AlB2-type TaB2 [P6/mmm] by DFT (PBEsol) → mean atomic volume 9.0 Å^3/atom; vs measured: volume = 8.98 Å³/atom (diffraction)
Lu5In3 [P63/mcm] by DFT (PBE) → enthalpy of formation -0.34 eV/atom
Li2ZrF6 [P-31m] by r2SCAN+D3 (remark: without LO-TO splitting) → top zone-centre optical mode 584 cm⁻¹
skutterudite As3Co [Im-3] by r2SCAN0 → enthalpy of formation -0.20 eV/atom